Simulation summary

## 8H-SiC (P63mc)
r²SCAN results
lattice parameter along the a axis: 3.079 Å
c lattice constant: 20.14 Å
D$_{calc}$: 3.222 g/cm^3
mean nearest-neighbor separation: 1.885 Å
shortest C nearest-neighbour distance: 1.885 Å
largest C–ligand distance in the first coordination shell: 1.893 Å
observed: a = 3.079, c = 20.147 Å (8H1 (ccch stacking)); SiC (2H wurtzite, P63mc): density 3.2 g/cm³ (single crystal, X-ray density, X-ray diffraction)

## NbO2 (C2/m), -3% uniaxial strain along [001]
PBE results
lattice parameter along the a axis: 13.28 Å
b-axis length: 3.910 Å
c lattice constant: 6.664 Å
D$_{calc}$: 5.092 g/cm^3
mean nearest-neighbor separation: 1.939 Å
shortest O nearest-neighbour distance: 1.785 Å
observed: unstrained NbO2 (I41/a): density 5.9 g/cm³ (single crystal, 293 K)

## HfSe$_2$, 2D sheet
PBEsol results
lattice parameter along the a axis: 3.709 Å
mean nearest-neighbor separation: 2.655 Å
thickness between the outermost atoms: 3.140 Å
shortest Se nearest-neighbour distance: 2.655 Å
largest Se–ligand distance in the first coordination shell: 2.655 Å

## AlN (F-43m), +2% biaxial strain in the (111) plane
PBE results
lattice parameter along the a axis: 4.456 Å
D$_{calc}$: 3.079 g/cm^3
mean nearest-neighbor separation: 1.912 Å
shortest N nearest-neighbour distance: 1.912 Å
largest N–ligand distance in the first coordination shell: 1.935 Å
out-of-plane strain ε$_⊥$ for the (111) orientation: -0.678 %
observed: unstrained AlN (P63mc): density 3.255 g/cm³ (ceramic, 98-99.8% purity); unstrained AlN (zincblende, F-43m): a = 4.37 Å

## ordered Hf$_{0.5}$Ti$_{0.5}$N (P4/mmm, #123)
PBE results
lattice parameter along the a axis: 3.133 Å
c lattice constant: 4.416 Å
D$_{calc}$: 9.745 g/cm^3
mean nearest-neighbor separation: 2.208 Å
shortest Ti nearest-neighbour distance: 2.208 Å
largest Ti–ligand distance in the first coordination shell: 2.215 Å

## W3AlC2 (P63/mmc), +0.75% biaxial strain in the (0001) plane
LDA results
lattice parameter along the a axis: 3.042 Å
c lattice constant: 18.21 Å
D$_{calc}$: 13.72 g/cm^3
mean nearest-neighbor separation: 2.213 Å
shortest W nearest-neighbour distance: 2.081 Å
largest W–ligand distance in the first coordination shell: 2.167 Å

## IrPtGeSi (Pm, #6)
PBE results
lattice parameter along the a axis: 5.569 Å
b-axis length: 3.637 Å
c lattice constant: 6.173 Å
D$_{calc}$: 12.96 g/cm^3
mean nearest-neighbor separation: 2.455 Å
β (conventional cell): 90.25 °

## PdAuSn$_8$ (C222, #21), -3% biaxial strain in the (100) plane
r²SCAN results
lattice parameter along the a axis: 6.709 Å
b-axis length: 11.49 Å
c lattice constant: 6.263 Å
D$_{calc}$: 8.621 g/cm^3
mean nearest-neighbor separation: 2.802 Å
shortest Pd nearest-neighbour distance: 2.789 Å

## Bi$_3$TiAl$_2$O$_9$ (P4/mmm, #123), at 12 GPa
PBEsol results
lattice parameter along the a axis: 3.757 Å
c lattice constant: 11.22 Å
D$_{calc}$: 9.149 g/cm^3
mean nearest-neighbor separation: 2.005 Å
shortest Al nearest-neighbour distance: 1.829 Å
largest Al–ligand distance in the first coordination shell: 1.879 Å

## H$_2$InCrO$_4$ (Pm, #6)
PBE results
lattice parameter along the a axis: 4.500 Å
b-axis length: 3.164 Å
c lattice constant: 5.149 Å
D$_{calc}$: 5.274 g/cm^3
mean nearest-neighbor separation: 1.414 Å
β (conventional cell): 90.45 °

## Mo$_3$Cr$_3$Si$_2$ (R32, #155), -3% uniaxial strain along [0001]
PBEsol results
lattice parameter along the a axis: 6.686 Å
c lattice constant: 7.863 Å
D$_{calc}$: 8.182 g/cm^3
mean nearest-neighbor separation: 2.382 Å
shortest Cr nearest-neighbour distance: 2.333 Å
largest Cr–ligand distance in the first coordination shell: 2.913 Å

## calcite-type VBO$_3$, spins ferromagnetic
PBE results
lattice parameter along the a axis: 4.631 Å
c lattice constant: 14.64 Å
D$_{calc}$: 4.020 g/cm^3
mean nearest-neighbor separation: 1.514 Å
observed: VBO3 (R-3c): a = 4.573, c = 14.32 Å (diffraction)

## Al$_2$Ga$_2$PSb$_3$ (Amm2, #38), at 1 GPa
PBEsol results
lattice parameter along the a axis: 4.199 Å
b-axis length: 8.402 Å
c lattice constant: 11.87 Å
D$_{calc}$: 4.677 g/cm^3
mean nearest-neighbor separation: 2.509 Å
shortest P nearest-neighbour distance: 2.415 Å

## Zr2VRu3Si3 (Amm2), -3% uniaxial strain along [100]
PBEsol results
lattice parameter along the a axis: 3.528 Å
b-axis length: 11.21 Å
c lattice constant: 6.685 Å
D$_{calc}$: 7.796 g/cm^3
mean nearest-neighbor separation: 2.498 Å
shortest Zr nearest-neighbour distance: 2.722 Å

## Hf$_3$Cu$_4$Ge$_2$ (P$\bar{6}$2m, #189), +3.6% uniaxial strain along [11-20]
r²SCAN results
lattice parameter along the a axis: 6.371 Å
c lattice constant: 3.908 Å
D$_{calc}$: 11.09 g/cm^3
mean nearest-neighbor separation: 2.520 Å
shortest Hf nearest-neighbour distance: 2.614 Å
largest Hf–ligand distance in the first coordination shell: 3.434 Å

## HoNdMn$_7$Co$_{10}$ (R3m, #160)
PBE results
lattice parameter along the a axis: 8.406 Å
c lattice constant: 12.08 Å

## WMoSSe$_3$, 2D sheet
PBEsol results
lattice parameter along the a axis: 3.235 Å
b-axis length: 5.600 Å
mean nearest-neighbor separation: 2.456 Å
thickness between the outermost atoms: 3.386 Å

## InScAsI (P$\bar{6}$m2, #187), at 1 GPa
rev-vdW-DF2 results
lattice parameter along the a axis: 3.962 Å
c lattice constant: 17.73 Å
D$_{calc}$: 4.984 g/cm^3
mean nearest-neighbor separation: 2.751 Å
shortest I nearest-neighbour distance: 3.035 Å
largest I–ligand distance in the first coordination shell: 3.035 Å

## ordered Si$_{0.5}$Ge$_{0.375}$Sn$_{0.125}$ (Cm, #8), +1.6% uniaxial strain along [010]
PBE results
lattice parameter along the a axis: 13.39 Å
b-axis length: 4.101 Å
c lattice constant: 6.986 Å
D$_{calc}$: 3.948 g/cm^3
mean nearest-neighbor separation: 2.436 Å
shortest Ge nearest-neighbour distance: 2.399 Å

## Cu2O (Pn-3m)
PBE results
lattice parameter along the a axis: 4.322 Å
D$_{calc}$: 5.888 g/cm^3
mean nearest-neighbor separation: 1.871 Å
observed: a = 4.26 Å (cubic), density 6.14 g/cm³ (cuprite, 298 K, specific gravity)

## K$_2$TaNbO$_6$ (Pm, #6)
PBEsol results
lattice parameter along the a axis: 3.993 Å
b-axis length: 7.955 Å
c lattice constant: 4.008 Å
D$_{calc}$: 5.844 g/cm^3
mean nearest-neighbor separation: 2.104 Å
β (conventional cell): 90.07 °

## CaFeSi$_2$O$_6$ (C2/c, #15), -1% biaxial strain in the (100) plane
PBEsol results
lattice parameter along the a axis: 9.986 Å
b-axis length: 8.746 Å
c lattice constant: 5.127 Å
D$_{calc}$: 3.781 g/cm^3
mean nearest-neighbor separation: 1.736 Å
shortest O nearest-neighbour distance: 1.598 Å
observed: CaFeSi2O6 (C2/c): a = 9.843, b = 9.007, c = 5.24 Å (1.4 K, powder neutron diffraction, on the paper's own axes); unstrained CaFeSi2O6 (hedenbergite, C2/c): density 3.657 g/cm³ (single crystal, 298 K)

## BaPbZr2O6 (Amm2)
PBEsol results
lattice parameter along the a axis: 4.158 Å
b-axis length: 8.357 Å
c lattice constant: 8.372 Å
D$_{calc}$: 7.111 g/cm^3
mean nearest-neighbor separation: 2.174 Å
shortest O nearest-neighbour distance: 2.014 Å

## Ga$_2$AlN$_3$ (P3m1, #156), +3% biaxial strain in the (0001) plane
PBEsol results
lattice parameter along the a axis: 3.247 Å
c lattice constant: 7.626 Å
D$_{calc}$: 4.973 g/cm^3
mean nearest-neighbor separation: 1.935 Å
shortest N nearest-neighbour distance: 1.893 Å
largest N–ligand distance in the first coordination shell: 1.978 Å

## Ge2TiSbTe5 (P3m1), -1% uniaxial strain along [11-20]
rev-vdW-DF2 results
lattice parameter along the a axis: 4.146 Å
c lattice constant: 17.05 Å
D$_{calc}$: 6.271 g/cm^3
mean nearest-neighbor separation: 2.880 Å
shortest Te nearest-neighbour distance: 2.824 Å
largest Te–ligand distance in the first coordination shell: 3.113 Å

## Ni2GeSi (Pmm2), +1.6% uniaxial strain along [001]
PBEsol results
lattice parameter along the a axis: 3.172 Å
b-axis length: 3.172 Å
c lattice constant: 4.830 Å
D$_{calc}$: 7.455 g/cm^3
mean nearest-neighbor separation: 2.372 Å
shortest Ni nearest-neighbour distance: 2.342 Å

## Pt$_3$Zn$_3$SnSb (Pmm2, #25), -0.75% biaxial strain in the (100) plane
PBE results
lattice parameter along the a axis: 4.933 Å
b-axis length: 6.098 Å
c lattice constant: 4.619 Å
D$_{calc}$: 12.21 g/cm^3
mean nearest-neighbor separation: 2.669 Å
shortest Sb nearest-neighbour distance: 2.729 Å

## Fe$_2$PtPdNi$_8$ (Pm, #6), -3% uniaxial strain along [001]
PBE results
lattice parameter along the a axis: 5.125 Å
b-axis length: 3.665 Å
c lattice constant: 7.863 Å
D$_{calc}$: 10.34 g/cm^3
mean nearest-neighbor separation: 2.439 Å
shortest Pt nearest-neighbour distance: 2.515 Å

## Mg$_2$SbTe$_2$ (P6$_3$/mmc, #194)
r2SCAN+D3(BJ) results
lattice parameter along the a axis: 4.442 Å
c lattice constant: 16.35 Å
D$_{calc}$: 5.057 g/cm^3
mean nearest-neighbor separation: 2.865 Å

## hexagonal LiO (P6$_3$/mmc, #194), +1% uniaxial strain along [11-20]
PBEsol results
lattice parameter along the a axis: 3.125 Å
c lattice constant: 7.555 Å
D$_{calc}$: 2.368 g/cm^3
mean nearest-neighbor separation: 1.784 Å
shortest O nearest-neighbour distance: 1.531 Å
largest O–ligand distance in the first coordination shell: 1.531 Å
observed: unstrained LiO (P63/mmc): density 2.31 g/cm³; unstrained LiO (P63/mmc): a = 3.183, c = 7.726 Å (diffraction)

## Rb4TiPtBr12 (P-3m1), -0.8% biaxial strain in the (0001) plane
PBEsol results
lattice parameter along the a axis: 7.201 Å
c lattice constant: 12.68 Å
D$_{calc}$: 4.502 g/cm^3
mean nearest-neighbor separation: 2.720 Å
shortest Br nearest-neighbour distance: 2.472 Å
largest Br–ligand distance in the first coordination shell: 2.500 Å

## Co3GeSi2 (Cmmm), +1% biaxial strain in the (010) plane
PBEsol results
lattice parameter along the a axis: 4.026 Å
b-axis length: 11.89 Å
c lattice constant: 2.788 Å
D$_{calc}$: 7.603 g/cm^3
mean nearest-neighbor separation: 2.385 Å
shortest Si nearest-neighbour distance: 2.358 Å